formula	symmetry	case	theory	remark	highest zone-center phonon [cm⁻¹]	measured
hexagonal-diamond Ge	P6_3/mmc, #194	biaxial ε∥ = +1.5%, (0001) plane	r2SCAN	doubtful; without LO-TO splitting	295	unstrained Ge (4-layer polytype, P63/mmc): highest zone-centre phonon = 299 cm⁻¹ (powder, Raman)